We ran SCAN+rVV10 on In₂BiSb [#115] and found that its atomic volume is 36.0 Å³ per atom.
We ran PET-OMat-S (machine-learned potential) on FeW₃ [#225] and found that its atomic volume is 14.8 Å³ per atom.
When CaZr2Pt3 [P4/mmm] is calculated with PET-OMat-S (machine-learned potential), the atomic volume is 20.4 Å³ per atom.
We ran MACE-MPA-0 (machine-learned potential) on HfNi₆Ge₆ [#191] and found that its atomic volume is 13.7 Å³ per atom.
We ran SevenNet-l3i5 (machine-learned potential) on IrTl₂BiO₈ [#65] and found that its atomic volume is 14.3 Å³ per atom.
When C₁₀H₁₀Cl₂HgN₆O₂ [#2] (at 1 GPa) is calculated with rVV10, the atomic volume is 10.4 Å³ per atom. When C10H10Cl2HgN6O2 (P-1) at ambient pressure is measured, the volume is 11.54 Å³/atom (298 K, diffraction).
When In2TiN3 [Cmmm] is calculated with r2SCAN meta-GGA, the atomic volume is 11.8 Å³ per atom.
When CrPt5P [P4/mmm] (spins parallel) is calculated with r2SCAN meta-GGA, the atomic volume is 15.1 Å³ per atom.
We ran r²SCAN+rVV10 on ordered In₀.₅Sc₀.₅N [#164] (P-3m1 order with 25% unlike pairs) and found that its atomic volume is 14.0 Å³ per atom.
We ran SOGGA on HfCo2NiSi5 [P3m1] (+1.6% uniaxial strain along [0001]) and found that its atomic volume is 13.7 Å³ per atom.
When ordered Mg₀.₂Hg₀.₄Zn₀.₄Se [#119] is calculated with DFT (PBEsol), the atomic volume is 25.6 Å³ per atom.
We ran r2SCAN meta-GGA on Sc₂TiSbO₆ [#146] and found that its atomic volume is 12.4 Å³ per atom.
We ran r2SCAN meta-GGA on Mn2ZnC [R-3m] and found that its atomic volume is 11.3 Å³ per atom.
When ordered Cd₀.₆Zn₀.₄S₀.₂Te₀.₈ [#8] is calculated with DFT (PBEsol), the atomic volume is 29.5 Å³ per atom.
When NaOsBr₆ [#166] (at 1 GPa) is calculated with HSE06 hybrid DFT, the atomic volume is 33.9 Å³ per atom.
We ran rVV10 on TiTa₂NbS₈ [#10] and found that its atomic volume is 19.9 Å³ per atom.